Computed values

| formula | space group | method | volume [Å³ per atom] | expt. |
|---|---|---|---|---|
| wurtzite cadmium sulphide | - | GGA-PBEsol | 25 | volume = 25.12 Å³/atom (diffraction) |
| NbHfO4 | #4 | MACE-MPA-0 (machine-learned potential) | 11 | - |
| intermetallic NbGa$_3$ | I4/mmm | GGA-PBE | 16 | volume = 15.69 Å³/atom (diffraction) |
| ordered NaSbS$_{1.5}$Te$_{0.5}$ | Cm | GGA-PBE | 26 | - |